* CuGaI$_4$ (space group #112): r2SCAN+rVV10 computed band gap E$_g$ 1.14 eV
* RbScSiO$_4$ (space group #82): DD-r2SCANH with spin-orbit coupling computed band gap E$_g$ 8.07 eV
* YCuAl (space group #63): r2SCAN computed band gap E$_g$ 0.00 eV
* Cs$_3$TeI (space group #62): PBE computed band gap E$_g$ 1.78 eV
* Rb$_3$KNa$_2$P$_2$ (space group #115): DD-RSH-CAM with spin-orbit coupling computed band gap E$_g$ 1.86 eV
* AgNO$_2$ (space group #44): G0W0 with spin-orbit coupling computed band gap E$_g$ 3.55 eV
* monoclinic ZrO$_2$ (space group #14): r2SCANh computed band gap E$_g$ 5.05 eV; vs experiment: band gap = 5.5 eV
* FeBrCl$_2$ (space group #12): r2SCAN+U+rVV10 computed band gap E$_g$ 1.96 eV
* Cr3O8 (space group P-1): HSE06 computed band gap E$_g$ 2.26 eV
* tavorite-type LiAl(PO$_4$)F: HSE06 computed band gap E$_g$ 8.14 eV
* KNdTe2 (space group Fd-3m): PBE (remark: 4f levels left out) computed band gap E$_g$ 1.18 eV
* Rb$_3$MnF$_7$ (space group #127): r2SCAN+U computed band gap E$_g$ 2.68 eV
* perovskite MnGeO$_3$: r2SCAN computed band gap E$_g$ 1.34 eV
* La2Y4O9 (space group C2/m): PBE computed band gap E$_g$ 3.80 eV
* Ba2SiO4 (space group Imm2): HSE06 computed band gap E$_g$ 4.71 eV
* NaLiTiO3 (space group C2/c): HSE06 computed band gap E$_g$ 5.28 eV